| crystal | space group | case | functional | remark | result | experiment |
|---|---|---|---|---|---|---|
| Th2Ru | I4/mcm | - | DFT-r2SCAN | - | formation energy -0.34 eV/atom | - |
| C6N4 (30-2) surface | P2_1/c | - | r²SCAN+rVV10 | - | surface energy per unit area 0.17 J m-2 | - |
| Er2MgS4 | Fd-3m | hydrogen interstitial | the study of a defect (r²SCAN+rVV10, against HSE06's band edges) | - | defect formation energy at mid-gap under the most favorable growth conditions 1.30 eV; E_f(H_i⁺, EF = E_VBM) -0.09 eV | - |
| CdBe2Se3 | Fdd2 | - | DFT-HSE06 | - | V/N 20.4 A^3/atom | - |
| ordered Bi2Se0.5S2.5 | C2/m | - | r²SCAN+rVV10 | - | density ρ 6.33 g/cm^3; energy relative to the most stable decomposition products 102 meV/atom; cohesive energy (E_coh) 3.15 eV/atom | - |
| Ag2CdSiTe3Se | Cm | - | G0W0@r²SCAN (with r²SCAN's spin-orbit coupling added) | - | calculated minimum direct band gap (G0W0+SOC) 1.14 eV; smallest vertical gap minus band gap by single-shot GW including spin-orbit effects 0.00 eV | - |
| PbGa4O7 | C2/c | - | DFT-r2SCAN | - | density ρ 5.76 g/cm^3; energy relative to the most stable decomposition products 25 meV/atom; cohesive energy (E_coh) 4.76 eV/atom | - |
| LiLuW2O8 | P2/c | - | DFT-r2SCAN | - | elongation ratio of the Wulff shape 1.323; flatness of the crystal's equilibrium form 1.16; Wulff area fraction of the main facet family 29 %; surface energy weighted by Wulff facet area fractions 0.65 J m-2; ΔEf (5 nm particle) -2.672 eV/atom; Wulff shape sphericity Ψ 0.89 | - |
| CaLaCo4As4 | P4/mmm | face: (0 0 1) | DFT-PBEsol | - | surface energy of the most stable (001) termination 0.55 J m-2; work function of the most stable (001) termination 4.02 eV | - |
| zinc-blende ZnS | - | - | r²SCAN+rVV10 | - | V/N 19.4 A^3/atom | volume = 19.09 Å³/atom (diffraction) |
| ZrNbNi6 | P4/mmm | - | DFT-r2SCAN | - | V/N 12.5 A^3/atom | - |
| ordered BaZr0.75Ti0.25O3 | Im-3m | - | r²SCAN+rVV10 | - | V/N 14.2 A^3/atom | - |
| Bi8NiAl7(BO3)16 | C2 | (110) surface | DFT-r2SCAN | - | surface energy per unit area 0.76 J m-2 | - |
| Y3Cu4W8AsO32 | C2 | no spin | DFT-HSE06 | - | density ρ 7.23 g/cm^3 | - |
| Nd3NSe3 | Pnma | - | r²SCAN+rVV10 | - | formation energy -2.11 eV/atom | - |
| Cu6Au | R-3m | (10-17) surface | DFT-r2SCAN | - | non-dissociative H2O adsorption energy with the r2SCAN functional -0.43 eV | - |
| BiGa2S4 | P4/nnc | - | r²SCANh | - | magnetization M 0.00 μ_B/atom | - |
| monoclinic Cu2GeS3 | - | cadmium interstitial | the study of a defect (r²SCAN, against HSE06's band edges) | - | defect formation energy at mid-gap under the most favorable growth conditions 2.85 eV; formation energy of the interstitial with the Fermi level at midgap, referenced to the pure element 1.80 eV | - |
| ZnHfN2 | Pna2_1 | - | DFT-r2SCAN | - | V/N 13.4 A^3/atom | - |
| BaNi2Al5 (013) surface | Immm | spin-unpolarized | DFT-r2SCAN | - | surface energy per unit area 1.32 J m-2 | - |
| Ti9O2N4 | P-3c1 | (11-26) surface | DFT-r2SCAN | - | workfunction 3.06 eV | - |
| Tm3Pd4Ge4 | Immm | (121) surface | DFT-r2SCAN | on (121), O next to Tm, H to Pd and Tm | DFT-r2SCAN reaction barrier for H2O dissociation from the adsorbed molecular precursor 0.54 eV; r2SCAN dissociative adsorption energy of H2O (adjacent fragments) -1.54 eV; transition-state (TS) energy for H2O splitting at the r2SCAN level -0.566 eV | - |
| MnCu8 | I4/mmm | - | r²SCAN+rVV10 | - | elongation ratio of the Wulff shape 1.02; flatness of the crystal's equilibrium form 1; surface energy weighted by Wulff facet area fractions 1.91 J m-2; ΔEf (5 nm particle) 0.178 eV/atom; Wulff shape sphericity Ψ 0.95 | - |
| KTlO | C2/m | (100) surface | HSE06, as a correction to r²SCAN+rVV10 | - | HSE06 ionisation potential (IP) for the lowest-energy facet 3.94 eV; electron affinity (EA) from the HSE06 hybrid functional 2.06 eV | - |
| GdNi2Ge2 (105) surface | I4/mmm | - | DFT-r2SCAN | - | workfunction 3.86 eV | - |
| pyrite-type OsSe2 | - | - | DFT-r2SCAN | - | V/N 17.8 A^3/atom | volume = 17.52 Å³/atom (diffraction) |
| rock-salt TiN | - | - | DFT-r2SCAN | - | density ρ 5.42 g/cm^3; cohesive energy (E_coh) 6.67 eV/atom; total DOS at the Fermi energy 0.407 per eV per atom | density = 5.39 g/cm³ (B1, 298 K, composition about TiN0.97), cohesive energy = 6.62 eV per atom (NaCl type) |
| Li2O | Fm-3m | - | r²SCAN+rVV10 | - | magnetization M 0.00 μ_B/atom | - |
| BiIn24Al7N32 (1-10) surface | P1 | - | DFT-r2SCAN | - | surface energy per unit area 1.41 J m-2 | - |
| Mo2O5 (110) surface | I-4 | - | r²SCAN+U | - | surface energy per unit area 0.65 J m-2 | - |
| A15 Ti3Ir | - | - | DFT-r2SCAN | - | density ρ 8.90 g/cm^3; energy relative to the most stable decomposition products -30 meV/atom; cohesive energy (E_coh) 5.89 eV/atom; total DOS at the Fermi energy 0.94 per eV per atom | - |
| Cu2AlBS4 | I-4 | - | DFT-r2SCAN | - | density ρ 3.77 g/cm^3; energy relative to the most stable decomposition products 12 meV/atom; cohesive energy (E_coh) 4.36 eV/atom | - |